DFT results

Ba3 Ge1 S5 [Pnma] by BLYP → formation energy per atom -1.66 eV/atom
B2 ScAl [Pm-3m] by revTPSS → formation energy per atom -0.47 eV/atom
Cs4 Ge1 P4 Se12 [Pca2₁] by RPBE (remark: it relaxed far from the starting structure) → formation energy per atom -0.57 eV/atom
double perovskite barium nickel tungstate by HSEsol → formation energy per atom -2.59 eV/atom
BiCu₃O₂(SeO₃)₂Cl francisite by r²SCAN, corrected for spin-orbit coupling → formation energy per atom -0.90 eV/atom
cesium gadolinium zinc telluride CsGdZnTe₃ [Cmcm] by PBE+D3 → formation energy per atom -1.09 eV/atom
FeGe(OH)6 [P1] by DFT (PBE) → formation energy per atom -1.12 eV/atom
iridium germanide IrGe [Pnma] by PBE+D3 → formation energy per atom -0.33 eV/atom [experiment: formation enthalpy = -66.2 kJ/mol, or -0.343 eV per atom (by direct synthesis calorimetry)]
3R-zirconium(II) chloride [R3m] by r²SCAN-L → formation energy per atom -1.89 eV/atom [experiment: ZrCl2 (phase not stated): formation enthalpy = -502 kJ/mol (298.15 K)]
delafossite AgInO2 [R-3m] by DFT (PBE) → formation energy per atom -1.04 eV/atom
cesium erbium zinc telluride CsErZnTe₃ [Cmcm] by vdW-DF2 → formation energy per atom -1.14 eV/atom
grossite (monocalcium dialuminate) by r²SCAN+D3 → formation energy per atom -3.34 eV/atom [experiment: formation enthalpy = -4026 kJ/mol (298 K, Barin's thermochemical tables)]